{"formula": "Sr2CaF6", "sg": "P-3m1", "case": "(11-20) surface, 7.9 Å film", "xc": "PW91", "electron affinity [eV]": 1.06}
{"formula": "Ga₅P₂As₃", "sg": "No. 160", "case": "N on the P site (site 2 of 2), 1/8 substitution", "xc": "PBEsol", "lattice constant a [Å]": 3.910, "lattice constant c [Å]": 47.77, "mean distance from the doped site to its 4 nearest neighbours [Å]": 2.086, "change in volume per atom [%]": -2.432}
{"formula": "ε-InSe", "sg": "P-6m2", "case": "sheet, 2 layers", "xc": "HSEsol", "calculated band gap [eV]": 1.72, "measured": "InSe (P-6m2): optical gap 1.9 eV (film, 2 layers, 300 K, photoluminescence)"}
{"formula": "MoCrAl", "sg": "I4mm", "xc": "PBE", "remark": "doubtful: it includes the strain energy of another functional's geometry", "energy of formation [eV/atom]": -0.08}
{"formula": "AlGa₂B₂P₅(112̄0) surface", "sg": "No. 160", "case": "film thickness 7.2 Å", "xc": "HSE06", "calculated band gap [eV]": 1.66}
{"formula": "monoclinic ZrO2", "sg": "P21/c", "case": "(001) surface, 5.3 Å film", "xc": "PBE", "surface energy [J/m2]": 1.04, "measured": "ZrO2 (monoclinic, P21/c): mean surface energy 1.9 J/m² (surface enthalpy, derived from experimental data)"}
{"formula": "BiSnSbSe₄", "case": "atomically thin sheet", "xc": "HSE06", "remark": "doubtful", "electron affinity [eV]": 5.39}
{"formula": "zinc-blende SnC(110) surface", "case": "10.8 Å thick hydrogen-passivated film", "xc": "r2SCAN", "ionization energy [eV]": 4.61}
{"formula": "Mo₂SeTe₃", "sg": "No. 164", "xc": "HSE06", "calculated widest gap near the Fermi level [eV]": 0.699, "calculated gap between filled and empty levels [eV]": 0.699}
{"formula": "In3Al2As2Sb3", "sg": "Imm2", "xc": "PBE", "elastic Debye temperature [K]": 237.5}
{"formula": "cubic Li₂S(110) surface", "case": "film thickness 8.1 Å", "xc": "BLYP", "electron affinity [eV]": 1.53}
{"formula": "ZrSSe", "sg": "No. 156", "xc": "r2SCAN+D3(BJ)", "lattice constant a [Å]": 3.727, "lattice constant c [Å]": 6.012}
{"formula": "TiZrN", "sg": "No. 65", "xc": "PBE", "density of states within about 0.4 eV of the Fermi level [states/eV per atom]": 0.561}
{"formula": "Co(001) surface", "sg": "No. 225", "case": "film thickness 7.0 Å", "xc": "PBE", "calculated band gap [eV]": 0.00, "measured": "bulk Co (A1, Fm-3m): band gap 0 eV (metallic, no gap)"}
{"formula": "Ta₂FeO₆", "sg": "No. 136", "xc": "HSE06", "net moment [μB/atom]": 0.44}
{"formula": "MoVN₂", "sg": "No. 164", "case": "Ti on the Mo site (site 2 of 2), 1/8 substitution", "xc": "PBE", "density of states within about 0.4 eV of the Fermi level [states/eV per atom]": 0.447}
{"formula": "Ga₃AlSr₄Ge₄", "sg": "No. 187", "xc": "PBEsol+D3(BJ)", "remark": "doubtful: it includes the strain energy of another functional's geometry", "energy of mixing from SrAlGe and SrGaGe in the P-6m2 structure [meV/atom]": 0.728}
{"formula": "NbTaLiNaO₆", "sg": "No. 146", "case": "neutral Li vacancy, periodic cell with 40 atoms", "xc": "PBE", "net spin moment of the cell [μB]": 0.989, "largest spin moment on one atom [μB]": 0.074}
{"formula": "MgCaC₄(010) surface", "sg": "No. 8", "case": "film thickness 5.5 Å", "xc": "PBE", "surface energy [J/m2]": 0.51}
{"formula": "InLiRb₂Cl₆", "sg": "No. 166", "xc": "vdW-DF", "energy of formation [eV/atom]": -1.98}
{"formula": "SnSi₇C₄Ge₄", "sg": "No. 156", "case": "Ga on the Si site (site 4 of 7), dopant: Ga, 4.76%", "xc": "LDA", "density of states within about 0.4 eV of the Fermi level [states/eV per atom]": 0.105}
{"formula": "Sb₂SeTe₂", "sg": "No. 160", "xc": "r2SCAN+D3(BJ)", "volume [Å³/atom]": 30.6, "measured": "Sb2SeTe2 (R-3m): volume 30.32 Å³/atom (302 K, diffraction)"}
{"formula": "wurtzite AlAs(101̄0) surface", "case": "film thickness 6.9 Å", "xc": "PBE+D3(BJ)", "calculated smallest direct gap [eV]": 1.861, "measured": "bulk AlAs (cubic, F-43m): smallest direct gap 2.95 eV"}
{"formula": "SiSe₂(110) surface", "sg": "No. 122", "case": "film thickness 10.0 Å", "xc": "PBE0@PBE", "calculated band gap [eV]": 3.67, "measured": "bulk SiSe2 (phase not stated): band gap 2.4 eV"}
{"formula": "AlInGa4P4As2", "sg": "Cm", "case": "(010) surface, 5.9 Å film", "xc": "PBEsol", "remark": "doubtful: the gap is so narrow that the bands may be crossed or inverted", "calculated smallest direct gap [eV]": 0.353}
{"formula": "HfGeO₄(100) surface", "sg": "No. 65", "case": "film thickness 13.1 Å", "xc": "PBE", "electron affinity [eV]": 6.76}
{"formula": "AlInPAs(112̄0) surface", "sg": "No. 156", "case": "film thickness 10.3 Å", "xc": "revPBE", "ionization energy [eV]": 5.12}
{"formula": "Sn₇La₃(100) surface", "sg": "No. 65", "case": "film thickness 9.1 Å", "xc": "r2SCAN", "remark": "doubtful", "density of states within about 0.2 eV of the Fermi level [states/eV per atom]": 0.499}
{"formula": "Ni₅Pd₂(100) surface", "sg": "No. 12", "case": "film thickness 12.5 Å", "xc": "LDA", "net moment [μB/atom]": 0.55}
{"formula": "tetragonal ZrOS", "sg": "P4/nmm", "xc": "SevenNet-0+D3(BJ) (machine-learned potential)", "volume [Å³/atom]": 13.7, "measured": "ZrOS (P213): volume 15.40 Å³/atom (diffraction)"}
{"formula": "Mg3ZnO4", "sg": "R-3m", "case": "(11-20) surface, 6.0 Å film", "xc": "PBEsol", "ionization energy [eV]": 4.83}
{"formula": "AlInScN₃", "sg": "No. 156", "case": "neutral In vacancy, 24-atom simulation cell, with respect to the elemental phases", "xc": "MACE-MPA-0 (machine-learned potential)", "defect formation energy [eV]": 2.20}